Computed values

- AlB2-type yttrium diboride: DFT (PBEsol) crystallographic density D$_{x}$ 5.173 g/cc, average nearest-neighbour interatomic distance 2.156 Å, a-axis lattice constant 3.275 Å, lattice constant c 3.819 Å, ⟨d⟩ from the B site to its 3 NNs 1.891 Å [experiment: density 5.05 g/cm³ (AlB2 type, calculated from lattice parameters), a = 3.298 Å (AlB2 type)]
- L21 FeRu$_{2}$Sn, (001) plane strained biaxially by +2.4%: DFT (PBEsol) crystallographic density D$_{x}$ 10.52 g/cc, average nearest-neighbour interatomic distance 2.684 Å, shortest Ru–neighbor distance in the first coordination shell 2.684 Å, longest Ru–neighbour distance in the first coordination sphere 2.684 Å, perpendicular strain ε$_{⊥}$ along the (001) normal -2.430 %
- rhombohedral Au$_{3}$InO$_{2}$ (R$\bar{3}$m): DFT (PBEsol) crystallographic density D$_{x}$ 10.86 g/cc, average nearest-neighbour interatomic distance 2.100 Å, a-axis lattice constant 6.211 Å, lattice constant c 10.13 Å, ⟨d⟩ from the Au site to its 2 NNs 2.039 Å
- cubic BaO$_{6}$PbSnTi (F$\bar{4}$3m), +2.4% uniaxial deformation along [001]: DFT (PBE) crystallographic density D$_{x}$ 7.372 g/cc, average nearest-neighbour interatomic distance 2.173 Å, shortest O–neighbor distance in the first coordination shell 1.970 Å, longest O–neighbour distance in the first coordination sphere 2.131 Å, average Poisson strain -0.645 %
- rhombohedral CrIn$_{6}$O$_{12}$ (R$\bar{3}$): DFT (PBEsol) crystallographic density D$_{x}$ 6.827 g/cc, average nearest-neighbour interatomic distance 1.980 Å, a-axis lattice constant 9.385 Å, lattice constant c 8.924 Å, ⟨d⟩ from the Cr site to its 6 NNs 1.843 Å
- rock-salt tin monosulfide (Fm$\bar{3}$m): DFT (PBEsol) crystallographic density D$_{x}$ 5.306 g/cc, average nearest-neighbour interatomic distance 2.868 Å, a-axis lattice constant 5.736 Å, ⟨d⟩ from the S site to its 6 NNs 2.868 Å [experiment: a = 5.8 Å (diffraction); SnS (orthorhombic, Pnma): density 5.08 g/cm³]
- PtZnSeTe (P4/mmm): DFT (r2SCAN) crystallographic density D$_{x}$ 9.530 g/cc, average nearest-neighbour interatomic distance 2.728 Å, a-axis lattice constant 3.862 Å, lattice constant c 5.456 Å, ⟨d⟩ from the Zn site to its 6 NNs 2.730 Å
- tetragonal O$_{6}$Pb$_{2}$SnTi (P4/mmm): DFT (PBE) crystallographic density D$_{x}$ 8.475 g/cc, average nearest-neighbour interatomic distance 2.155 Å, a-axis lattice constant 4.058 Å, lattice constant c 8.055 Å, ⟨d⟩ from the Pb site to its 12 NNs 2.863 Å
- tetragonal ordered BeSe$_{0.25}$Te$_{0.75}$ (P$\bar{4}$m2): DFT (PBEsol) crystallographic density D$_{x}$ 4.978 g/cc, average nearest-neighbour interatomic distance 2.365 Å, a-axis lattice constant 3.892 Å, lattice constant c 10.96 Å, ⟨d⟩ from the Be site to its 4 NNs 2.381 Å
- Co9Cu5 (P3m1): DFT (PBEsol) crystallographic density D$_{x}$ 9.400 g/cc, average nearest-neighbour interatomic distance 2.430 Å, a-axis lattice constant 2.465 Å, lattice constant c 28.47 Å, ⟨d⟩ from the Cu site to its 12 NNs 2.496 Å
- Nb2CN (P4/mmm): DFT (PBE) crystallographic density D$_{x}$ 7.981 g/cc, average nearest-neighbour interatomic distance 2.225 Å, a-axis lattice constant 3.146 Å, lattice constant c 4.453 Å, ⟨d⟩ from the Nb site to its 6 NNs 2.225 Å
- hexagonal O$_{4}$TiW (P$\bar{6}$m2): PBE+D3(BJ) crystallographic density D$_{x}$ 7.176 g/cc, average nearest-neighbour interatomic distance 2.025 Å, a-axis lattice constant 2.851 Å, lattice constant c 9.718 Å, ⟨d⟩ from the Ti site to its 6 NNs 1.997 Å
- monoclinic ZrGeO$_{4}$ (zirconium germanate) (P2$_{1}$/c): DFT (PBEsol) crystallographic density D$_{x}$ 5.738 g/cc, average nearest-neighbour interatomic distance 1.924 Å, a-axis lattice constant 5.524 Å, unit-cell parameter b 4.657 Å, lattice constant c 5.492 Å, β (conventional cell) 111.0 deg
- 2H-silver cobalt oxide (P6$_{3}$/mmc): DFT (PBEsol) crystallographic density D$_{x}$ 7.717 g/cc, average nearest-neighbour interatomic distance 1.948 Å, a-axis lattice constant 2.843 Å, lattice constant c 12.22 Å, ⟨d⟩ from the Co site to its 6 NNs 1.895 Å
- WCu (R-3m): DFT (PBEsol) crystallographic density D$_{x}$ 14.80 g/cc, average nearest-neighbour interatomic distance 2.676 Å, a-axis lattice constant 2.676 Å, lattice constant c 13.43 Å, ⟨d⟩ from the Cu site to its 12 NNs 2.698 Å
- rhombohedral Be$_{3}$CdSSe$_{3}$ (R3m): DFT (PBEsol) crystallographic density D$_{x}$ 4.517 g/cc, average nearest-neighbour interatomic distance 2.237 Å, a-axis lattice constant 7.498 Å, lattice constant c 9.251 Å, ⟨d⟩ from the Be site to its 4 NNs 2.240 Å
- BiSbS3 (Cm): PBE+D3(BJ) crystallographic density D$_{x}$ 5.764 g/cc, average nearest-neighbour interatomic distance 2.700 Å, a-axis lattice constant 6.850 Å, unit-cell parameter b 11.86 Å, lattice constant c 9.368 Å, β (conventional cell) 104.1 deg
- monoclinic ordered Hf$_{0.5}$Ti$_{0.5}$O$_{2}$ (Pc): DFT (PBE) crystallographic density D$_{x}$ 7.292 g/cc, average nearest-neighbour interatomic distance 1.924 Å, a-axis lattice constant 4.976 Å, unit-cell parameter b 4.985 Å, lattice constant c 5.367 Å, β (conventional cell) 96.62 deg [experiment: Hf0.5Ti0.5O2 (Pbcn): density 7.21 g/cm³]
- half-Heusler PtSbSc: DFT (PBEsol) crystallographic density D$_{x}$ 9.557 g/cc, average nearest-neighbour interatomic distance 2.733 Å, a-axis lattice constant 6.312 Å, ⟨d⟩ from the Sc site to its 4 NNs 2.733 Å [experiment: a = 6.312 Å (powder)]
- orthorhombic CCr$_{4}$N$_{3}$ (Cmmm): DFT (PBEsol) crystallographic density D$_{x}$ 6.535 g/cc, average nearest-neighbour interatomic distance 2.006 Å, a-axis lattice constant 5.735 Å, unit-cell parameter b 8.101 Å, lattice constant c 2.866 Å, ⟨d⟩ from the Cr site to its 6 NNs 2.027 Å
- hexagonal Mo$_{2}$N$_{3}$V (P$\bar{6}$): DFT (PBEsol) crystallographic density D$_{x}$ 7.845 g/cc, average nearest-neighbour interatomic distance 2.000 Å, a-axis lattice constant 5.026 Å, lattice constant c 2.757 Å, d$_{avg}$ (Mo site to first-shell neighbours) 2.055 Å
- trigonal HfSSe$_{3}$Ta (P3m1): PBE+D3(BJ) crystallographic density D$_{x}$ 7.938 g/cc, average nearest-neighbour interatomic distance 2.599 Å, a-axis lattice constant 3.551 Å, lattice constant c 24.07 Å, ⟨d⟩ from the Ta site to its 6 NNs 2.613 Å
- monoclinic MoSe$_{4}$Zr (P2/m): rev-vdW-DF2 crystallographic density D$_{x}$ 6.332 g/cc, average nearest-neighbour interatomic distance 2.600 Å, a-axis lattice constant 6.084 Å, unit-cell parameter b 3.516 Å, lattice constant c 6.167 Å, β (conventional cell) 90.06 deg
- SrCoOSe (Cmcm): DFT (PBEsol) crystallographic density D$_{x}$ 5.728 g/cc, average nearest-neighbour interatomic distance 2.206 Å, a-axis lattice constant 3.832 Å, unit-cell parameter b 12.63 Å, lattice constant c 5.787 Å, ⟨d⟩ from the Sr site to its 10 NNs 2.978 Å
- cubic B$_{6}$Co$_{21}$Mn$_{2}$ (Fm$\bar{3}$m): DFT (PBE) crystallographic density D$_{x}$ 8.307 g/cc, average nearest-neighbour interatomic distance 2.108 Å, a-axis lattice constant 10.41 Å, ⟨d⟩ from the Mn site to its 4 NNs 2.366 Å
- tetragonal CaCoFeSb$_{2}$ (I$\bar{4}$m2): DFT (PBE) (remark: not the ground state) crystallographic density D$_{x}$ 6.400 g/cc, average nearest-neighbour interatomic distance 2.683 Å, a-axis lattice constant 4.350 Å, lattice constant c 10.92 Å, ⟨d⟩ from the Sb site to its 4 NNs 2.497 Å
- tetragonal TaSi$_{2}$ (tantalum disilicide) (I4/mmm): DFT (PBEsol) crystallographic density D$_{x}$ 9.078 g/cc, average nearest-neighbour interatomic distance 2.670 Å, a-axis lattice constant 3.259 Å, lattice constant c 8.168 Å, closest interatomic contact involving tantalum 2.683 Å [experiment: TaSi2 (P6222): density 9.08 g/cm³]
- monoclinic ordered Sc$_{0.75}$In$_{0.25}$N (C2/c): DFT (PBEsol) crystallographic density D$_{x}$ 5.497 g/cc, average nearest-neighbour interatomic distance 2.209 Å, a-axis lattice constant 6.389 Å, unit-cell parameter b 12.80 Å, lattice constant c 5.521 Å, β (conventional cell) 125.1 deg
- O$_{4}$Sc$_{2}$Zn spinel: DFT (PBEsol) crystallographic density D$_{x}$ 4.407 g/cc, average nearest-neighbour interatomic distance 2.043 Å, a-axis lattice constant 8.711 Å, ⟨d⟩ from the Sc site to its 6 NNs 2.104 Å
- tetragonal AgCl$_{6}$Cs$_{2}$Y (P4/mmm): DFT (PBEsol) crystallographic density D$_{x}$ 3.638 g/cc, average nearest-neighbour interatomic distance 2.767 Å, a-axis lattice constant 5.254 Å, lattice constant c 11.17 Å, ⟨d⟩ from the Y site to its 6 NNs 2.603 Å
- tetragonal SrSi$_{2}$ (strontium disilicide) (I4/mmm): DFT (PBE) crystallographic density D$_{x}$ 2.779 g/cc, average nearest-neighbour interatomic distance 2.509 Å, a-axis lattice constant 4.505 Å, lattice constant c 8.465 Å, d$_{avg}$ (Si site to first-shell neighbours) 2.196 Å [experiment: SrSi2 (cubic, P4332): density 3.35 g/cm³]
- monoclinic Au$_{3}$KS$_{2}$ (C2/m): DFT (PBE) crystallographic density D$_{x}$ 6.800 g/cc, average nearest-neighbour interatomic distance 2.486 Å, a-axis lattice constant 19.41 Å, unit-cell parameter b 4.448 Å, lattice constant c 8.643 Å, β (conventional cell) 114.7 deg